Computed values

With r2SCAN, we obtain for cubic Zn₂AuGe (F4̄3m) an average volume per atom of 17 Å³ per atom.

With PBEsol, we obtain for Mg3S2 (R32) a formation enthalpy of -0.7 eV/atom.

Calculations on rock-salt scandium antimonide (Fm3̄m) with PBEsol yield a mean free path of electrons at room temperature of 25.61 nm.

With GW (G0W0 from PBEsol), we obtain for trigonal YAlN₂ (P3m1) (+1% biaxial strain in the (0001) plane) a theoretical VBM–CBM gap of 2.7 eV.

Calculations on CaMg2As2 (P-3m1) with PBEsol yield an average volume per atom of 23 Å³ per atom. Experimentally, CaMg2As2 (P-3m1) has a volume of 23.26 Å³/atom (diffraction).

With PBEsol, we obtain for tetragonal titanium orthosilicate (I4̄m2) (+1.2% uniaxial strain along [110]) an average volume per atom of 10 Å³ per atom.

Calculations on tetragonal Zn₄SeTe₃ (P4̄m2) with mBJ yield a theoretical VBM–CBM gap of 2.4 eV.

Calculations on NaCl-type potassium iodide with PBE+D3(BJ) yield an average volume per atom of 43 Å³ per atom. Measurements on it find a volume of 44.09 Å³/atom (diffraction).

With LDA, we obtain for In (I4/mmm) (at 2 GPa) an average volume per atom of 24 Å³ per atom. In the lab, In (I4/mmm) at ambient pressure shows a volume of 26.14 Å³/atom (diffraction).

Calculations on trigonal InBPSb (P3m1) with RPBE yield an average volume per atom of 23 Å³ per atom.

With PBEsol+SOC, we obtain for PtCu3 (Pmmm) (remark: doubtful: it includes the strain energy of another functional's geometry) a formation enthalpy of -0.1 eV/atom. Experiment gives PtCu3 (Pm-3m) a formation enthalpy of -0.112 eV per atom.

Calculations on Li4HI3 (Pm-3m) with PET-OMAD-S (machine-learned potential) (remark: doubtful: the cell and its end members may not have kept one structure) yield an energy of mixing ΔE_mix (reference states: LiH and LiI, both in space group Fm3̄m) of 163.8 meV per atom.

With PBE, we obtain for fluorite-type PtSn₂ an average volume per atom of 24 Å³ per atom. Experiment gives it a volume of 22.19 Å³/atom (diffraction).

Calculations on SiO2 (I41/amd) with AM05 yield a total energy with respect to the rutile-type structure of 56.16 meV per atom.

With PET-OMAD-S (machine-learned potential), we obtain for defect chalcopyrite mercury gallium telluride an average volume per atom of 31 Å³ per atom.

Calculations on zinc-blende boron phosphide (+1.6% uniaxial strain along [001]) with PBE0@PBE yield a theoretical VBM–CBM gap of 2.5 eV. In experiments on unstrained BP (zincblende, F-43m), the band gap is 2.1 eV (300 K).